c-BP
functional: PET-MAD-S 1.6 (machine-learned potential)
B_0: 169 GPa
expt.: bulk modulus = 173 GPa (zinc blende, elastic measurements)

Cu2HgSnO4 (I-42m)
functional: DFT (r2SCAN)
density of electronic states g(E) within roughly 0.2 eV on either side of the Fermi level: 0.538 states/eV per atom
spin polarization ratio near the Fermi energy: -62.74 %
max. atomic spin moment m_s: 0.146 μ_B

In3GaN4 (Pm), +1% biaxial strain in the (001) plane
functional: GFN1-xTB (tight binding)
volume per atom: 16.3 Å^3/atom

CoSn2 (No. 140), under biaxial strain of +1.5% in the (001) plane
functional: PET-OMat-S (machine-learned potential)
volume per atom: 19.0 Å^3/atom
expt.: unstrained CoSn2 (I4/mcm): volume = 18.42 Å³/atom (diffraction)